DFT results

Task: estimate the DFT-PBEsol result for ordered Mo0.5W0.5Co2 (space group #187).
Answer: formation enthalpy 0.0 eV per atom

Q: What does r2SCAN+rVV10 give for La2CoO4 (space group I4/mmm)?
A: The total magnetic moment per atom is 0.3 μ_B/atom.

Task: estimate the DFT-PBE result for TaVO5 (space group #6).
Answer: directional harmonic mean hole mass ⟨1/mh*⟩⁻¹ 2.015 m0

Q: What does DFT-PBEsol give for AuCuIn2O4 (space group #12) (under uniaxial strain of -2.4% in the [100] direction)?
A: The a-axis lattice constant is 11.80 angstrom, the lattice parameter b is 3.345 angstrom, the lattice constant c is 5.756 angstrom, the crystallographic density Dx is 8.155 g/cm3, the mean nearest-neighbour distance is 1.980 angstrom and the shortest bond length from In to its first coordination sphere is 2.174 angstrom.

Task: estimate the DFT (LDA) result for eta-MgZn2 (remark: doubtful: it includes the strain energy of another functional's geometry).
Answer: formation enthalpy -0.1 eV per atom
Measurements on it find a formation enthalpy of -41.4 kJ/mol (298 K, acid solution calorimetry).

Q: What does DFT-PBEsol give for wurtzite gallium nitride (space group #186) (P = 12 GPa)?
A: The minimum optical phonon frequency ω_min at the Γ point (imaginary modes negative) is 131.4 cm-1, the average ε∞ is 5.555, the long-wavelength refractive index n∞ averaged over polarisation directions is 2.357 and the refractive index difference ne − no is 0.036.
As measured, GaN (hexagonal, P63mc) at ambient pressure has a refractive index of 2.4. As measured, GaN (wurtzite, P63mc) at ambient pressure has an electronic permittivity of 5.35 (high-frequency).

Q: What does DFT-r2SCAN give for InAuO (space group #67)?
A: The density of states within about 0.2 eV of the Fermi energy is 0.068 states/eV per atom.

Q: What does DFT-PBEsol give for GeSi2O6 (space group #21) (P = 6 GPa)?
A: The a-axis lattice constant is 5.098 angstrom, the lattice parameter b is 8.796 angstrom, the lattice constant c is 5.668 angstrom, the crystallographic density Dx is 2.937 g/cm3, the mean nearest-neighbour distance is 1.625 angstrom and the shortest bond length from Si to its first coordination sphere is 1.606 angstrom.

Task: estimate the HSE06@PBE result for h-boron nitride (space group #194) (under uniaxial strain of -0.8% in the [1-100] direction) (remark: doubtful: the k-points may have missed a band edge, or a crossing of bands).
Answer: computed lowest direct band-gap energy E_dir 4.834 eV
When BN (hexagonal (h-BN), P63/mmc) is measured, the smallest direct gap is 6.4 eV (film, 300 K, photocurrent spectroscopy).

Q: What does DFT-PBEsol give for CO2 (carbon dioxide) (space group #5)?
A: The average volume per atom is 9 Å³ per atom.
As measured, CO2 (Pa-3) has a volume of 14.82 Å³/atom (150 K, diffraction).

Q: What does DFT-r2SCAN give for ordered Si0.5Ge0.5O2 (space group #1)?
A: The longest Si–X distance (X = first-shell neighbor) is 1.637 angstrom.

Task: estimate the DFT-PBEsol result for SrCaNbZrO6 (space group F-43m).
Answer: average volume per atom 13 Å³ per atom

Task: estimate the DFT-PBEsol result for a two-dimensional structure of CuBr (copper(I) bromide).
Answer: ionization energy 5.2 eV

Q: What does DFT-PBEsol give for C2/c ferrous metasilicate clinopyroxene (FM)?
A: The a-axis lattice constant is 10.14 angstrom, the lattice parameter b is 8.757 angstrom, the lattice constant c is 5.287 angstrom, the crystallographic density Dx is 3.996 g/cm3, the mean nearest-neighbour distance is 1.706 angstrom and the β angle of the conventional unit cell is 111.0 °.
Experimentally, FeSiO3 (orthopyroxene, Pbca) has a density of 4 g/cm³ (298 K).

Task: estimate the DFT-PBE result for SrPbP (space group P-6m2).
Answer: density of states within about 0.2 eV of the Fermi energy 0.324 states/eV per atom and mean Fermi velocity ⟨vF⟩ 6.585 10⁵ m/s

Task: estimate the DFT-PBEsol result for Al3PAsSb (space group #156) (-3% isotropic strain within the (0001) plane).
Answer: strain energy Es 20.53 meV atom⁻¹ and average of the two in-plane principal stresses (tension taken as positive) -4.497 GPa